First-principles data

NdCr<sub>4</sub>Al<sub>8</sub> (#139) | DFT (PBE) | lattice parameter a: 9.012 Å | lattice parameter c: 5.062 Å
CaSrTi<sub>2</sub>O<sub>6</sub> (#123), external pressure of 1.5 GPa | DFT (PBE) | V/N: 11.9 Å3/atom
Hg2STe (R3m), +0.75% uniaxial strain along [11-20] | SevenNet-0 (machine-learned potential) | energy relative to the unstrained structure: 0.115 meV atom⁻¹ | uniaxial stress σ (positive in tension): 0.152 GPa
ZrVN<sub>2</sub> (#164) | r2SCAN meta-GGA | DOS within ~0.2 eV of E<sub>F</sub>: 0.397 states/eV per atom | average Fermi velocity: 3.474 10⁵ m/s | spin polarization near the Fermi level: 52.61 % | highest spin magnetic moment among all atomic sites: 1.187 μB
Pb2SeS, sheet | DFT-LDA | avg. NN distance r<sub>NN</sub>: 2.706 Å | thickness between the outermost atoms: 2.790 Å | lattice parameter a: 5.945 Å | lattice parameter b: 5.946 Å | ⟨d⟩ from the Pb site to its 5 NNs: 2.920 Å
MoCr<sub>2</sub>Sn<sub>6</sub> (#21) | DFT (PBE) (remark: not the ground state) | V/N: 20.7 Å3/atom
Cu2SSe (P3m1) | r2SCAN meta-GGA (remark: doubtful: it includes the strain energy of another functional's geometry) | E<sub>f</sub>: -0.24 eV per atom
rock-salt NiO | DFT (PBE) (remark: doubtful; without LO-TO splitting) | maximum zone-center phonon frequency (no LO-TO splitting): 333 cm^-1; vs experiment: highest zone-centre phonon 399 cm⁻¹ (at room temperature, by infrared reflectivity, on a single crystal)
IrPdSi<sub>2</sub> (#25) | PET-OMat-S (machine-learned potential) | lowest optical phonon frequency at Γ (imaginary shown as negative): 42.33 cm^-1
Ca<sub>3</sub>In (#225) | PET-MAD-S 1.6 (machine-learned potential) | E<sub>f</sub>: -0.28 eV per atom
Ca<sub>3</sub>Pb (#221) | r2SCAN meta-GGA | V/N: 32.0 Å3/atom
BiI<sub>2</sub> (#139) | r2SCAN+D3(BJ) | DOS within ~0.2 eV of E<sub>F</sub>: 0.551 states/eV per atom | average Fermi velocity: 5.295 10⁵ m/s
fluorite-type CrH<sub>2</sub> | DFT (PBEsol) (remark: not the ground state; doubtful) | highest spin magnetic moment among all atomic sites: 0.475 μB | orientationally averaged unscreened plasma frequency: 5.970 eV
CrZrCN (R3m), -1% biaxial strain in the (0001) plane | DFT-LDA (remark: not the ground state) | DOS within ~0.2 eV of E<sub>F</sub>: 0.676 states/eV per atom | average Fermi velocity: 2.652 10⁵ m/s | spin polarization near the Fermi level: 51.08 % | highest spin magnetic moment among all atomic sites: 1.865 μB
ZrTi<sub>3</sub>Si<sub>8</sub> (#8) | r2SCAN meta-GGA (remark: doubtful: it includes the strain energy of another functional's geometry) | E<sub>f</sub>: -0.55 eV per atom
NbPtS4 (C2/m) | DFT-LDA | DOS within ~0.2 eV of E<sub>F</sub>: 0.609 states/eV per atom
L12 ScIn<sub>3</sub>, (111) plane strained biaxially by -1% | r2SCAN meta-GGA | V/N: 22.5 Å3/atom; vs experiment: unstrained ScIn3 (Pm-3m): volume 22.18 Å³/atom (diffraction)
hcp Ru (#194), external pressure of 2 GPa | GFN1-xTB (tight binding) (remark: without LO-TO splitting) | maximum zone-center phonon frequency (no LO-TO splitting): 209 cm^-1
NiAs-type CrSb (P63/mmc), -1% uniaxial strain along [11-20] | PET-OMat-S (machine-learned potential) | energy relative to the unstrained structure: 0.537 meV atom⁻¹ | uniaxial stress σ (positive in tension): -0.856 GPa
WMoIrAg (#25) | DFT (PBEsol) | E<sub>f</sub>: 0.16 eV per atom
Mg<sub>2</sub>Ni (#12), external pressure of 20 GPa | DFT (PBEsol) | DOS within ~0.4 eV of E<sub>F</sub>: 0.340 states/eV per atom | enthalpy difference with respect to the P6222 structure: 511.3 meV atom⁻¹
Ti<sub>4</sub>Si<sub>3</sub>Ge (#47) | DFT (PBEsol) (remark: doubtful: it includes the strain energy of another functional's geometry) | ΔE vs. Fmmm order: -2.539 meV atom⁻¹
SrCd<sub>2</sub>As<sub>2</sub> (#164), with the lattice vectors of SrCd<sub>2</sub>Sb<sub>2</sub> | SevenNet-0 (machine-learned potential) | lowest optical phonon frequency at Γ (imaginary shown as negative): 36.33 cm^-1
CdGeN<sub>2</sub> (#156), (0001) plane strained biaxially by +1% | rSCAN | DOS within ~0.2 eV of E<sub>F</sub>: 0.121 states/eV per atom
δ-NbN | DFT (PBE) | elastic stiffness constant C<sub>44</sub>: 84.20 GPa | Hill-averaged Poisson ratio: 0.309 | longitudinal acoustic velocity (polycrystalline average): 7.710 km s⁻¹ | S-wave velocity of the polycrystalline material: 4.051 km s⁻¹ | θ<sub>D</sub> from the mean sound velocity: 610.4 K; vs experiment: C44 117 GPa (295 K, neutron scattering), Poisson's ratio 0.26 (sound velocity), Debye temperature 363 K (calorimetric, heat capacity); NbN (hexagonal epsilon-NbN, P63/mmc): longitudinal speed of sound 8.77 km/s (ceramic, 300 K, ultrasonic interferometry), transverse speed of sound 4.91 km/s (ceramic, 300 K, ultrasonic interferometry)
ZnIn<sub>2</sub>Se<sub>4</sub> (#39) | HSE06@PBE | calculated lowest direct band-gap energy E<sub>dir</sub>: 1.738 eV; vs experiment: ZnIn2Se4 (alloy, I-42m): smallest direct gap 1.82 eV
TiNbNi<sub>4</sub>Al<sub>2</sub> (#123) | PET-OMat-S (machine-learned potential) | V/N: 13.1 Å3/atom
LiC (Immm), +2% biaxial strain in the (010) plane | GLLB-SC | calculated lowest direct band-gap energy E<sub>dir</sub>: 5.937 eV
AgSe<sub>3</sub> (#123) | DFT (PBE) | DOS within ~0.2 eV of E<sub>F</sub>: 0.430 states/eV per atom | average Fermi velocity: 10.82 10⁵ m/s
rhombohedral MoB<sub>2</sub> | r2SCAN meta-GGA | DOS within ~0.2 eV of E<sub>F</sub>: 0.291 states/eV per atom
TiWO<sub>5</sub> (#6) | r2SCAN meta-GGA | minimum first-shell distance around Ti: 1.860 Å | largest Ti–ligand distance in the first coordination shell: 2.141 Å
Si<sub>3</sub>GeN<sub>4</sub>SeO (#1), (100) plane strained biaxially by +0.75% | r2SCAN meta-GGA | energy relative to the unstrained structure: 1.538 meV atom⁻¹ | half-trace of the in-plane stress tensor (compression negative): 2.532 GPa